Computed values

r²SCAN predicts that TaNb2CN2 (Imm2, no. 44) ((001) biaxial strain, ε = -1.5%) has a lattice constant a of 3.072 Å, a lattice parameter b of 4.322 Å, a lattice parameter c of 9.768 Å, a density of 10.42 g/cc, an avg. NN distance r_NN of 2.146 Å and a min. C–1NN distance of 2.112 Å.
PBE gives TiCoGa5 (P4/mmm) (at 3 GPa) a lattice constant a of 4.049 Å, a lattice parameter c of 6.471 Å, a density of 7.128 g/cc, an avg. NN distance r_NN of 2.522 Å, a min. Ga–1NN distance of 2.416 Å and a maximum first-shell bond length around gallium of 2.863 Å.
PBE gives K2CuFeF6 (P4/mmm) a lattice constant a of 4.072 Å, a lattice parameter c of 8.814 Å, a density of 3.540 g/cc and an avg. NN distance r_NN of 2.179 Å.
PBEsol predicts that Hf2NbN3 (P-3m1, no. 164) has a lattice constant a of 3.158 Å, a lattice parameter c of 7.698 Å, a density of 12.29 g/cc and an avg. NN distance r_NN of 2.216 Å.
PBE gives Au4Zn (R-3m, no. 166) ((0001) biaxial strain, ε = -2.4%) a lattice constant a of 2.859 Å, a lattice parameter c of 35.98 Å, a density of 16.69 g/cc, an avg. NN distance r_NN of 2.795 Å, a min. Zn–1NN distance of 2.752 Å and a maximum first-shell bond length around zinc of 2.859 Å.
PBE gives Fe4O3F5 (Amm2, no. 38) (-1.5% [010] uniaxial strain) a lattice constant a of 6.090 Å, a lattice parameter b of 6.983 Å, a lattice parameter c of 6.386 Å, a density of 4.480 g/cc, an avg. NN distance r_NN of 1.951 Å and a min. F–1NN distance of 2.024 Å.
PBE gives 19H-SiC (P3m1) a lattice constant a of 3.094 Å, a lattice parameter c of 48.10 Å, a density of 3.172 g/cc, an avg. NN distance r_NN of 1.895 Å, a min. Si–1NN distance of 1.893 Å and a maximum first-shell bond length around silicon of 1.904 Å. Measurements on SiC (P3m1) find a = 3.08, c = 47.85 Å (19H). Measurements on SiC (phase not stated) find a density of 3200 kg/m³ (filament).
PBE predicts that YZrSe2 (R-3m, no. 166) (pressurized to 6 GPa) has a lattice constant a of 3.911 Å, a lattice parameter c of 19.01 Å, a density of 6.689 g/cc, an avg. NN distance r_NN of 2.740 Å and a Se-site bond length averaged over the 6 nearest neighbours of 2.759 Å.
PBE predicts that Fe2Co2N (P4/mmm, no. 123) (pressurized to 5 GPa) has a lattice constant a of 3.748 Å, a lattice parameter c of 3.668 Å, a density of 7.851 g/cc, an avg. NN distance r_NN of 2.008 Å, a min. N–1NN distance of 1.834 Å and a maximum first-shell bond length around nitrogen of 1.874 Å.
PBEsol predicts that CdSnO3 (R32, no. 155) has a lattice constant a of 5.581 Å, a lattice parameter c of 14.42 Å, a density of 7.151 g/cc, an avg. NN distance r_NN of 2.115 Å, a min. Sn–1NN distance of 2.071 Å and a maximum first-shell bond length around tin of 2.133 Å. In the lab, CdSnO3 (perovskite type, Pnma) shows a density of 7.615 g/cm³ (X-ray cell volume).
PBE+U gives Ba2NiTeO6 (R-3m, no. 166) a lattice constant a of 5.863 Å and a lattice parameter c of 28.95 Å. Experimentally, it has a = 5.797, c = 28.595 Å (diffraction).
PBEsol gives ε-Bi2O3 (Pccn) (+1% biaxial strain in the (100) plane) (remark: doubtful) a lattice constant a of 4.879 Å. In experiments on Bi2O3 (Pccn), a = 4.955, b = 12.73, c = 5.585 Å (293 K, diffraction, on the paper's own axes).
PBEsol predicts that Al2PAs (R3m) (+3% uniaxial strain along [0001]) has a lattice constant a of 3.918 Å, a lattice parameter c of 19.89 Å, a density of 3.012 g/cc, an avg. NN distance r_NN of 2.413 Å, a min. As–1NN distance of 2.441 Å and a maximum first-shell bond length around arsenic of 2.498 Å.
PBEsol gives w-BN (P63mc, no. 186) (+1% [0001] uniaxial strain) a lattice constant a of 2.541 Å, a lattice parameter c of 4.247 Å, a density of 3.470 g/cc, an avg. NN distance r_NN of 1.561 Å, a min. N–1NN distance of 1.561 Å and a maximum first-shell bond length around nitrogen of 1.590 Å. Measurements on unstrained BN (wurtzite, P63mc) find a = 2.55 Å (300 K) and a density of 3.487 g/cm³.
PBE predicts that Dy3V4Ni9C2 (P6/mmm, no. 191) has a lattice constant a of 5.066 Å and a lattice parameter c of 10.83 Å.
PBEsol gives Ag2CdGeSe4 (C2, no. 5) a lattice constant a of 8.440 Å, a lattice parameter b of 11.54 Å, a lattice parameter c of 5.969 Å, a density of 5.786 g/cc and an avg. NN distance r_NN of 2.479 Å.